| Formula | Space group | Case | Theory | Remark | Result | experiment |
|---|---|---|---|---|---|---|
| WC-type VN | P-6m2 | - | PBE | - | volume 9 Å^3/atom | VN (Fm-3m): volume 8.77 Å³/atom (diffraction) |
| tetragonal ordered Sn0.1Si0.4Ge0.5 | I-4m2 | -1.2% biaxial strain parallel to (001) | PBEsol | - | volume 22 Å^3/atom | - |
| rhombohedral AlBAs2 | R3m | - | optB88-vdW | - | shear modulus (VRH average) 57.64 GPa; Hill-averaged Young's modulus 140.4 GPa; elastic stiffness coefficient c11 154.9 GPa; elastic stiffness coefficient c12 38.38 GPa; elastic stiffness coefficient c13 38.41 GPa | - |
| cubic MnFe2O4 | Fd-3m | - | PBEsol | - | volume 10 Å^3/atom | volume 10.96 Å³/atom (diffraction) |
| trigonal Cs4IrPtF12 | P-3m1 | - | PW91 | - | max. atomic spin moment ms 0.665 μB | - |
| HfTa5C6 | P-3m1 | - | revPBE | - | D(E) averaged from about 0.4 eV below to about 0.4 eV above EF 0.294 states/eV per atom | - |
| Co2GeSi | P4/mmm | at 8 GPa | PBE | - | D(E) averaged from about 0.2 eV below to about 0.2 eV above EF 0.511 states/eV per atom; mean carrier speed at the Fermi energy 3.928 10⁵ m/s; near-EF spin polarization -6.16 %; max. atomic spin moment ms 0.441 μB | - |
| trigonal Na3BrI2 | P-3m1 | +2% biaxial strain parallel to (0001) | PBE | - | lowest optical phonon frequency at Γ (imaginary shown as negative) 41.70 cm^-1; average high-frequency dielectric constant 3.162 | - |
| orthorhombic Pb2SbVO6 | Amm2 | uniaxial strain ε = +2% along [010] | HSE06 | - | magnetic moment 0.2 μB/atom | - |
| rhombohedral Nb2Co3Ag | R-3m | - | PBE | - | D(E) averaged from about 0.2 eV below to about 0.2 eV above EF 1.562 states/eV per atom; near-EF spin polarization -19.47 %; max. atomic spin moment ms 1.312 μB | - |
| trigonal InAl2As3 | P3m1 | - | PBEsol | - | volume 25 Å^3/atom | - |
| rhombohedral ordered Sn0.2Si0.3Ge0.5 | R3m | -0.75% biaxial strain parallel to (11-20) | PBE | - | volume 25 Å^3/atom | - |
| tetragonal In5N2Sb3 | I-4m2 | -0.8% biaxial strain parallel to (001) | PBE | - | volume 27 Å^3/atom | - |
| LiC | Immm | - | PBEsol | - | unit cell dimension a 3.588 Å; b-axis lattice constant 4.832 Å; cell parameter along the c axis 5.341 Å; theoretical density 1.360 g/cm³; average nearest-neighbour interatomic distance 1.727 Å | a = 3.652, b = 4.831, c = 5.434 Å (diffraction, on the paper's own axes), density 1.31 g/cm³ (orthorhombic, X-ray) |
| hexagonal ZrVN2 | P-6m2 | - | PBE | - | volume 10 Å^3/atom | - |
| orthorhombic Ga6AlSb7 | Imm2 | - | r2SCAN | - | theoretical band-gap energy 0.6 eV | - |
| monoclinic SnSi3CGe3 | Pm | +3% biaxial strain parallel to (001) | r2SCAN | - | unit cell dimension a 6.823 Å; b-axis lattice constant 3.893 Å; cell parameter along the c axis 6.669 Å; theoretical density 4.321 g/cm³; average nearest-neighbour interatomic distance 2.232 Å; minimum distance from Sn to its nearest neighbors 2.263 Å | - |
| Bi3Sb | R3m | +1.5% biaxial strain in the (0001) plane, other dimensions held | PBEsol+D3(BJ) | - | elastic strain energy 5.943 meV per atom; average in-plane normal stress (+ tensile, − compressive) 1.801 GPa | - |
| NaCa2Nb3O10 | P4/mmm | - | PBE | - | theoretical density 3.898 g/cm³; average nearest-neighbour interatomic distance 2.070 Å; unit cell dimension a 3.918 Å; cell parameter along the c axis 15.03 Å; mean distance d_avg of the 8 nearest atoms from the Na site 3.120 Å | - |
| rhombohedral FeZrO3 | R-3 | - | r2SCAN | - | max. atomic spin moment ms 3.670 μB | - |
| trigonal Fe4Ta2O9 | P-3c1 | +1.5% biaxial strain parallel to (0001) | r2SCAN | - | magnetic moment 1.1 μB/atom | - |
| paraelectric SbSI | Pnma | uniaxial strain ε = -1.2% along [010] | r²SCAN+D3(BJ) | - | volume 30 Å^3/atom | unstrained SbSI (Pnma): volume 29.73 Å³/atom (diffraction) |
| cubic La4BiSb3 | Pm-3m | uniaxial strain ε = -2.25% along [001] | r2SCAN | - | theoretical density 6.684 g/cm³; average nearest-neighbour interatomic distance 3.219 Å; minimum distance from Bi to its nearest neighbors 3.219 Å; distance from Bi to its farthest first-shell neighbor 3.302 Å; mean transverse normal strain 0.262 % | - |
| Mg2ZnS3 | Immm | - | MACE-MPA-0 (machine-learned potential) | - | E_form -1.1 eV per atom | - |
| Al4As3Sb | Amm2 | on the lattice of Ga4As3Sb | PBEsol | - | average nearest-neighbour interatomic distance 2.477 Å; mean distance d_avg of the 4 nearest atoms from the Al site 2.505 Å | - |
| rhombohedral ordered CdSe0.5Te0.5 | R3m | -1% biaxial strain parallel to (0001) | bond-order (force field) | - | volume 30 Å^3/atom | - |
| monoclinic MgCd2HgSe4 | Cm | - | SevenNet-l3i5+D3(BJ) (machine-learned potential) | without LO-TO splitting | maximum zone-center phonon frequency (no LO-TO splitting) 272 cm^-1 | - |
| orthorhombic ordered Zr0.5Ti0.5S2 | Pmmn | - | PBE | doubtful | volume 26 Å^3/atom | - |
| rhombohedral ordered FeGe0.25Si0.75 | R3 | - | MACE-MPA-0 (machine-learned potential) | - | E_form -0.4 eV per atom | - |
| tetragonal Fe4AsPCl2 | P4mm | spin-restricted | vdW-DF-cx | doubtful: it includes the strain energy of another functional's geometry | relative energy vs. the run started from ferromagnetic order 155.7 meV per Fe atom | - |
| cubic ordered MnTe0.75Se0.25 | Pm-3m | - | SevenNet-l3i5 (machine-learned potential) | not the ground state; without LO-TO splitting | maximum zone-center phonon frequency (no LO-TO splitting) 179 cm^-1 | - |
| gamma-TiAl | P4/mmm | - | SevenNet-0 (machine-learned potential) | - | shear modulus (VRH average) 24.63 GPa; Hill-averaged Young's modulus 68.84 GPa; elastic stiffness coefficient c11 134.4 GPa; elastic stiffness coefficient c12 93.60 GPa; elastic stiffness coefficient c13 101.5 GPa; elastic stiffness coefficient c33 152.8 GPa | TiAl (γ, P4/mmm): shear modulus 70.1 GPa, Young's modulus 170 GPa (298 K, approximate) |